Calculated properties

PET-OMat-S (machine-learned potential) gives VNi7 (Fm-3m) (+3% biaxial strain in the (001) plane) an average volume per atom of 11.2 Å^3/atom.
GGA-PBEsol gives intermetallic LaGa$_2$ (P6/mmm, #191) an average volume per atom of 23.3 Å^3/atom. Experimentally, it has a volume of 23.72 Å³/atom (293 K, diffraction).
r²SCAN predicts that tin indium nitride (Sn$_3$InN) (Pm$\bar{3}$m, #221) has an average volume per atom of 22.3 Å^3/atom.
r²SCAN predicts that Ge$_3$Sn$_3$Se$_5$Te (C2/m, #12) has an average volume per atom of 25.6 Å^3/atom.
r²SCAN gives intermetallic YMnTiSn$_2$ (I$\bar{4}$m2, #119) (remark: doubtful) an average volume per atom of 22.6 Å^3/atom.
GGA-PBEsol predicts that Ag12NiIn3 (P4/mmm) has an average volume per atom of 17.0 Å^3/atom.
r²SCAN predicts that Mg$_3$BaGe$_8$O$_{20}$ (Pm, #6) has an average volume per atom of 10.7 Å^3/atom.
HSE06 predicts that Nb (Im-3m) (-1.6% biaxial strain in the (110) plane) has an average volume per atom of 17.8 Å^3/atom. Experimentally, unstrained Nb (Im-3m) has a volume of 18.07 Å³/atom (diffraction).
r²SCAN+D3(BJ) gives C$_8$H$_{32}$N$_4$O$_{16}$P$_4$ (I$\bar{4}$, #82) (under an applied pressure of 1 GPa) an average volume per atom of 8.2 Å^3/atom.
GGA-PBEsol gives intermetallic WCo$_7$ (Fm$\bar{3}$m, #225) ((001) biaxial strain, ε = -1%) an average volume per atom of 10.8 Å^3/atom.
GGA-PBEsol gives Al$_4$CuPtCaSr (C2, #5) (Amm2 ordering) an average volume per atom of 20.2 Å^3/atom.
GGA-PBEsol predicts that Co4Ni3Pt (P2/m) has an average volume per atom of 11.1 Å^3/atom.
GGA-PBEsol predicts that uranium antimonide (USb$_2$) (Pnma, #62) has an average volume per atom of 26.0 Å^3/atom. Measurements on USb2 (P4/nmm) find a volume of 26.59 Å³/atom (diffraction).
GGA-PBEsol gives GaMnZr$_2$Hf$_3$Sb$_2$ (Amm2, #38) (ferromagnetic (100) planes stacked antiferromagnetically) an average volume per atom of 20.5 Å^3/atom.
LDA gives intermetallic UCr$_2$ (Fd$\bar{3}$m, #227) an average volume per atom of 13.9 Å^3/atom.
PET-OMat-S+D3(BJ) (machine-learned potential) predicts that C$_2$HI$_5$ (Pnma, #62) (under an applied pressure of 1.5 GPa) has an average volume per atom of 27.8 Å^3/atom.
HSE06 predicts that niobium selenide (NbSe$_2$) (P4$_2$/mnm, #136) has an average volume per atom of 23.1 Å^3/atom. As measured, NbSe2 (P-6m2) has a volume of 21.56 Å³/atom (diffraction).
PET-OMat-S (machine-learned potential) gives SnNiRhPrSb (P4/nmm, #129) an average volume per atom of 20.6 Å^3/atom.
PET-OMat-S (machine-learned potential) gives intermetallic HfFe$_5$ (F$\bar{4}$3m, #216) ((001) biaxial strain, ε = +1%) an average volume per atom of 13.0 Å^3/atom.
r²SCAN predicts that magnesium mercury sulfide (MgHgS$_2$) (Cm, #8) ((001) biaxial strain, ε = -1%) has an average volume per atom of 24.1 Å^3/atom.
HSE06 gives barium copper tin germanide (BaCu$_2$SnGe) (I4mm, #107) ((001) biaxial strain, ε = +1.2%) an average volume per atom of 22.5 Å^3/atom.
PET-OMAD-S (machine-learned potential) gives intermetallic Nb$_4$Au (Fmmm, #69) an average volume per atom of 17.3 Å^3/atom.
GGA-PBEsol gives intermetallic Ta$_5$Nb (P$\bar{3}$m1, #164) (+0.75% strain applied along the [0001] axis) an average volume per atom of 17.7 Å^3/atom.
r²SCAN+D3(BJ) predicts that zirconium titanium vanadium sulfide (ZrTiVS$_6$) (Cm, #8) has an average volume per atom of 19.9 Å^3/atom.
GGA-PBEsol gives yttrium titanium fluoride (YTiF$_6$) (Fm$\bar{3}$m, #225) an average volume per atom of 17.5 Å^3/atom.
r²SCAN predicts that intermetallic PdPt$_3$Sn$_8$ (Pm$\bar{3}$m, #221) has an average volume per atom of 22.8 Å^3/atom.
GGA-PBEsol predicts that AlGaMgSe$_3$Te (P1, #1) has an average volume per atom of 26.7 Å^3/atom.
AM05 predicts that calcium carbide (CaC$_2$) (I4/mmm, #139) ((001) biaxial strain, ε = +1.5%) has an average volume per atom of 16.1 Å^3/atom. Experiment gives unstrained CaC2 (P-1) a volume of 16.32 Å³/atom (diffraction).
GGA-PBEsol predicts that barium strontium tin oxide (Ba$_2$SrSn$_2$O$_7$) (I4/mmm, #139) (under an applied pressure of 10 GPa) has an average volume per atom of 14.0 Å^3/atom.
SCAN predicts that tantalum aluminum germanide (TaAlGe) (I4mm, #107) has an average volume per atom of 16.0 Å^3/atom.
r²SCAN+D3(BJ) gives C$_{20}$H$_8$Se$_2$ (P2$_1$/c, #14) an average volume per atom of 10.8 Å^3/atom.
r²SCAN gives HgGaSe2 (I4/mcm) (at 4 GPa) an average volume per atom of 22.4 Å^3/atom.